DFT results

## VTaC2 (P4/mmm)
optB86b-vdW results
V/N: 10.2 A^3/atom

## cubic LaAlO3 (Pm-3m), +2% biaxial strain in the (111) plane
PBE results
V/N: 11.5 A^3/atom
observed: unstrained LaAlO3 (Pm-3m): volume 11.08 Å³/atom (diffraction)

## Na5H7Se4O18 (P-1), -1.2% biaxial strain in the (010) plane
PBEsol results
V/N: 11.7 A^3/atom
observed: unstrained Na5H7Se4O18 (P-1): volume 11.94 Å³/atom (diffraction)

## Fe20Zn2AlC6 (Fm-3m)
PBE results
V/N: 10.0 A^3/atom